According to DFT (LDA), Al4C2Ge (R3m) (pressurized to 4 GPa) has an average volume per atom of 13 Å^3/atom. According to DFT-r2SCAN, WMo2N3 (P-3m1) has an average volume per atom of 10 Å^3/atom. According to MACE-MPA-0 (machine-learned potential), C15 ZrZn2 (Fd-3m) (at 2.5 GPa) has an average volume per atom of 16 Å^3/atom. In the lab, ZrZn2 (Fd-3m) at ambient pressure shows a volume of 16.86 Å³/atom (diffraction). At the PET-MAD-S 1.6 (machine-learned potential) level, CoPdSi4 (R-3m) (-1% uniaxial strain along [0001]) shows an average volume per atom of 14 Å^3/atom. At the MACE-MPA-0 (machine-learned potential) level, B20 PtAl (P213) (at 4 GPa) shows an average volume per atom of 14 Å^3/atom. According to PET-OMat-S (machine-learned potential), TaWN2 (P4/mmm) has an average volume per atom of 11 Å^3/atom. At the DFT-PBE level, Ru7Co (Pmmm) (ε_biax = +2.4% in the (001) plane) shows an average volume per atom of 14 Å^3/atom. According to CHGNet 0.3.0 (machine-learned potential), YNbPtZn (Pm) (ε_biax = +0.5% in the (001) plane) (remark: doubtful: it relaxed to a cell whose proportions differ from the given one's by over 8%) has an average volume per atom of 20 Å^3/atom.